Formula & Symmetry & System & Functional & Remark & Result & experiment \\
\hline
In3GaSe2S2 & P3m1 & under +1.5% of biaxial strain in the (0001) plane & HSE06@PBE & - & calculated widest gap in the density of states around E_F 0.560 eV; calculated energy of the lowest unoccupied state relative to the highest occupied state 0.560 eV & - \\
GeLi4O4 & Cmcm & - & MS2 & - & calculated bandgap energy 4.63 eV & - \\
AlNi(11-20) surface & R-3m & film thickness 5.5 Å & LDA & - & workfunction 4.37 eV & AlNi (Pm-3m): work function 4.8 eV (single crystal, (110) face) \\
Hf2ZrSe6 & C2/m & sheet, 2 layers & LDA & - & conduction band minimum below the vacuum level 5.41 eV & - \\
CSiW2(11-20) surface & P-6m2 & film thickness 5.9 Å & PBE & - & workfunction 4.32 eV & - \\
monoclinic HfO2(001) surface & - & film thickness 5.2 Å & PW91 & - & ionisation energy 6.96 eV & - \\
Ag3Co3Sn2 & R-3m & neutral Co monovacancy (11-fold site), 32-atom supercell & PBE & - & density of states within about 0.4 eV of the Fermi energy 0.800 states/eV per atom; spin polarization near the Fermi level -53.76 %; total magnetization of the cell 12.17 μB; maximum site-projected spin moment 1.690 μB & - \\
cuprostibite (Cu2Sb) & - & Pd on the Cu site (12-fold site), site fraction 1/16 & PBEsol & doubtful: it includes the strain energy of another functional's geometry & ΔE_sub -0.76 eV & - \\
beta-F2Pb(111) surface & - & film thickness 10.2 Å & LDA & - & calculated lowest direct band-gap energy E_dir 4.187 eV & bulk F2Pb (cubic, Fm-3m): band gap 5.0 eV \\
Ge2NiPd(100) surface & Pmn2_1 & film thickness 7.1 Å & LDA & - & workfunction 4.79 eV & - \\
Hf2N6W3Zr & P3 & - & r²SCAN & - & cell volume per atom 11.6 Å^3/atom & - \\
AlN & - & neutral Al antisite on the N site, 36-atom supercell, Al-rich conditions & PBE & - & E_form 8.59 eV & - \\
AsLiSe2(110) surface & C2/m & film thickness 5.4 Å & LDA & - & conduction band minimum below the vacuum level 4.97 eV & - \\
AgAuIn2O4 & P-6m2 & - & PBEsol & doubtful & density of states within about 0.2 eV of the Fermi energy 0.082 states/eV per atom & - \\
1T-Se2Ti & - & 2D slab, 1L nanosheet & r2SCAN+rVV10 & - & density of states within about 0.2 eV of the Fermi energy 0.222 states/eV per atom & - \\
AlN3Sc2(100) surface & Cmc2_1 & film thickness 10.6 Å & PBEsol & - & conduction band minimum below the vacuum level 1.86 eV & - \\
ordered HfGe0.5Si0.5O4 & C2/m & - & HSE03 & - & calculated bandgap energy 2.92 eV & - \\
Al4As2Ga2PSb3 & Pm & - & PBE+D3(BJ) & - & cell volume per atom 25.3 Å^3/atom & - \\
InGa3Sb4 & P-43m & - & r2SCAN+rVV10 & - & calculated energy of the lowest unoccupied state relative to the highest occupied state 0.093 eV & - \\
CoFe3(010) surface & Cmmm & film thickness 6.0 Å & PBE & - & magnetic moment per atom 2.43 Bohr magnetons per atom & - \\
L1₁-ordered CuPt & - & - & PBEsol & - & density of states within about 0.2 eV of the Fermi energy 0.425 states/eV per atom; average Fermi velocity 7.442 10⁵ m/s & - \\
WC-type NNb(11-20) surface & - & film thickness 8.8 Å & PBE & - & workfunction 3.64 eV & NNb (phase not stated): work function 3.92 eV \\
CdSb2Sn(11-20) surface & R3m & film thickness 9.4 Å & PBE & - & conduction band minimum below the vacuum level 4.43 eV & - \\
Br2CsITl & P4/mmm & - & PBE & doubtful: the cell and its end members may not have kept one structure & ΔE_mix vs. Pm-3m CsTlBr3 and Pm-3m CsTlI3 3.892 meV per atom & - \\